cubic BaB$_{6}$ (Pm$\bar{3}$m, No. 221) was studied in RPBE, where its elastic stiffness c33 equals 368 GPa, its elastic stiffness c44 equals 100 GPa and its elastic stiffness c66 equals 100 GPa. zinc-blende BP (F-43m) was studied in GGA-PBE, where its elastic stiffness c33 equals 339 GPa, its elastic stiffness c44 equals 184 GPa and its elastic stiffness c66 equals 184 GPa. As measured, BP (F-43m) has a C44 of 160 GPa (293 K). tetragonal MoSi$_{2}$ was studied in HSE06+D3, where its elastic stiffness c33 equals 618 GPa, its elastic stiffness c44 equals 246 GPa and its elastic stiffness c66 equals 239 GPa. When MoSi2 (I4/mmm) is measured, the C33 is 514 GPa (C11b, single crystal, 0 K values), the C44 is 207 GPa (C11b, single crystal, 0 K values) and the C66 is 193.6 GPa. triclinic CuWO4 (P-1) was studied in BEEF-vdW, where its elastic stiffness c33 equals 141 GPa, its elastic stiffness c44 equals 62.6 GPa and its elastic stiffness c66 equals 57.6 GPa. Pt was studied in revPBE+D3, where its elastic stiffness c33 equals 361 GPa, its elastic stiffness c44 equals 82.7 GPa and its elastic stiffness c66 equals 82.7 GPa. In the lab, it shows a C44 of 76.5 GPa (single crystal, 300 K). cubic EuB$_{6}$ (Pm$\bar{3}$m, No. 221) was studied in optB88-vdW, where its elastic stiffness c33 equals 437 GPa, its elastic stiffness c44 equals 65.9 GPa and its elastic stiffness c66 equals 65.9 GPa. Experiment gives EuB6 (Pm-3m) a C44 of 60 GPa (single crystal, 200 K, ultrasonic). Within LAK, L12 ZrRh3 (Pm-3m) is found to have an elastic stiffness c33 of 291 GPa, an elastic stiffness c44 of 131 GPa and an elastic stiffness c66 of 131 GPa. Within GGA-PBEsol, cubic perovskite EuTiO$_{3}$ is found to have an elastic stiffness c33 of 367 GPa, an elastic stiffness c44 of 94.5 GPa and an elastic stiffness c66 of 94.5 GPa. Experiment gives it a C44 of 116.3 GPa (cubic perovskite, single crystal, 288 K, resonant ultrasound spectroscopy). delta-NbN was studied in AM05, where its elastic stiffness c33 equals 748 GPa, its elastic stiffness c44 equals 80.9 GPa and its elastic stiffness c66 equals 80.9 GPa. Experimentally, it has a C44 of 117 GPa (295 K, neutron scattering). hashemite (BaCrO$_{4}$) was studied in optB88-vdW, where its elastic stiffness c33 equals 106 GPa, its elastic stiffness c44 equals 1.8 GPa and its elastic stiffness c66 equals 17.7 GPa. RbCaF3 (Pm-3m) was studied in vdW-DF2, where its elastic stiffness c33 equals 109 GPa, its elastic stiffness c44 equals 20.5 GPa and its elastic stiffness c66 equals 20.5 GPa. Cr$_{2}$GeC MAX phase was studied in AM05, where its elastic stiffness c33 equals 378 GPa, its elastic stiffness c44 equals 87.3 GPa and its elastic stiffness c66 equals 89.4 GPa.